{"formula": "WReS3Te", "sg": "No. 11", "case": "two-dimensional structure, 3-layer-thick film", "xc": "DFT-LDA", "calculated E_gap [eV]": 0.00}
{"formula": "SnGeSi", "sg": "P3m1", "case": "(11-20) surface, 8.3 Å film, hydrogen-capped", "xc": "r2SCAN meta-GGA", "calculated E_gap [eV]": 1.29}
{"formula": "BiSbS3", "case": "two-dimensional structure", "xc": "HSEsol", "calculated E_gap [eV]": 1.22}
{"formula": "InGaAlP3 (010)", "sg": "No. 44", "case": "6.0-Å-thick slab", "xc": "DFT (PBEsol)", "calculated E_gap [eV]": 0.43}
{"formula": "ordered W0.5Mo0.5SSe", "sg": "No. 8", "case": "two-dimensional structure, 1 layer thick", "xc": "HSE06@PBE", "calculated E_gap [eV]": 2.05, "experiment": "W0.5Mo0.5SSe (alloy, P63/mmc): optical gap 1.74 eV (nanostructure, UV-Vis absorbance)"}
{"formula": "GaAl4As5", "sg": "Imm2", "case": "(100) surface, 6.0 Å film", "xc": "DFT (PBEsol)", "calculated E_gap [eV]": 0.22}
{"formula": "Ge2Sb2S5", "sg": "No. 8", "xc": "HSE03", "calculated E_gap [eV]": 0.35}
{"formula": "ordered Al0.5Ga0.5H3", "sg": "No. 74", "xc": "HSE06@PBE", "calculated E_gap [eV]": 2.05}